Simulation summary

crystal & space group & system & functional & remark & result & lab value \\
\hline
Hf3Zr3Si2O16 & F222 & - & r²SCAN & doubtful & hole effective mass m_h* harmonically averaged over directions 3.351 m0 & - \\
Al5Ga3P7Sb & Cm & - & PBE+D3(BJ) & - & hole effective mass m_h* harmonically averaged over directions 0.294 m0; mixing energy relative to Ga8P7Sb and Al8P7Sb in the Cm structure 5.017 meV per atom & - \\
Rb4Ca3CdCl12 & Im-3m & - & RPBE & doubtful & hole effective mass m_h* harmonically averaged over directions 1.624 m0 & - \\
Na2TaNbO6 & P4/m & - & optB86b-vdW & doubtful & hole effective mass m_h* harmonically averaged over directions 1.706 m0 & - \\
4H-GaSe & - & 2D sheet, 2 ML & r²SCAN+D3(BJ) & - & hole effective mass m_h* harmonically averaged over directions 2.898 m0 & - \\
SnGeSe2S2 & P2/m & - & PBE+D3(BJ) & doubtful: the gap is so narrow that the bands may be inverted & hole effective mass m_h* harmonically averaged over directions 0.878 m0 & - \\
Al4SnSiO10 & Amm2 & - & GGA-PBEsol & doubtful & hole effective mass m_h* harmonically averaged over directions 2.191 m0 & - \\
CdGa2S4 & Ama2 & - & r²SCAN+D3(BJ) & - & hole effective mass m_h* harmonically averaged over directions 0.609 m0 & CdGa2S4 (I-4): hole mass 0.59 m_e (single crystal, 10 K, analysis of measured exciton spectra) \\
Ca2ZrTiO6 & I4/m & - & r²SCAN+D3(BJ) & doubtful & hole effective mass m_h* harmonically averaged over directions 0.756 m0 & - \\
MgZnAl4S8 & F-43m & - & LDA & doubtful & hole effective mass m_h* harmonically averaged over directions 0.689 m0 & - \\
YGaAl2O6 & R3 & - & GGA-PBE & - & hole effective mass m_h* harmonically averaged over directions 2.371 m0; mixing energy relative to GaAlO3 and YAlO3 in the R32 structure -13.74 meV per atom & - \\
monoclinic InSe & - & 2D sheet, 1 layer thick & PBE+D3 & - & hole effective mass m_h* harmonically averaged over directions 0.668 m0 & - \\
In3GaP4 & P-43m & - & GLLB-SC & - & hole effective mass m_h* harmonically averaged over directions 0.208 m0 & - \\
In2ScAlO6 & Cm & - & GGA-PBE & doubtful & hole effective mass m_h* harmonically averaged over directions 3.342 m0 & - \\
CdAlGaSe4 & I-4 & - & LDA & - & hole effective mass m_h* harmonically averaged over directions 0.287 m0; arithmetic mean of the Voigt and Reuss shear moduli 22.63 GPa; Young's modulus (Voigt–Reuss–Hill average) 57.55 GPa; c11 61.55 GPa; c12 27.97 GPa; c13 34.99 GPa & - \\
TiSn2SiO8 & C2/m & - & GGA-PBEsol & - & hole effective mass m_h* harmonically averaged over directions 1.622 m0 & - \\
HfZrGeSiO8 & I-4 & - & r²SCAN+rVV10 & doubtful & hole effective mass m_h* harmonically averaged over directions 1.496 m0 & - \\
Ba3SrO4 & Pm-3m & - & r²SCAN & - & hole effective mass m_h* harmonically averaged over directions 0.950 m0 & - \\
LiAgI2O6 & P3 & - & GGA-PBE & - & hole effective mass m_h* harmonically averaged over directions 1.821 m0; maximum phonon frequency at Γ (simulation cell) 744.0 cm-1 & - \\
ZrGe2O6 & C222 & - & GGA-PBEsol & doubtful & hole effective mass m_h* harmonically averaged over directions 2.843 m0 & - \\
In2Ga2MgCdO8 & Cm & - & GGA-PBEsol & doubtful & hole effective mass m_h* harmonically averaged over directions 4.445 m0 & - \\
Hf2SnS6 & C2/m & 2D sheet, 2 ML & rev-vdW-DF2 & - & hole effective mass m_h* harmonically averaged over directions 0.408 m0 & - \\
ordered W0.5Mo0.5O3 & Pmc21 & 2D sheet, 1 layer thick & LAK & - & hole effective mass m_h* harmonically averaged over directions 1.175 m0 & - \\
MgSiO3 & C2/m & - & GGA-PBEsol & - & hole effective mass m_h* harmonically averaged over directions 2.507 m0; arithmetic mean of the Voigt and Reuss shear moduli 84.72 GPa; Young's modulus (Voigt–Reuss–Hill average) 210.6 GPa; polycrystalline Poisson's ratio ν (Hill average) 0.243; isotropic aggregate V_P 8.663 km s⁻¹ & MgSiO3 (enstatite, Pbca): Poisson's ratio 0.22; MgSiO3 (orthorhombic): longitudinal speed of sound 8.078 km/s (single crystal, 298 K, Hill average from single-crystal elastic constants, Brillouin scattering); MgSiO3 (perovskite, Pnma): shear modulus 184.2 GPa (298 K, Voigt-Reuss-Hill average); MgSiO3 (phase not stated): Young's modulus 90 GPa (ceramic) \\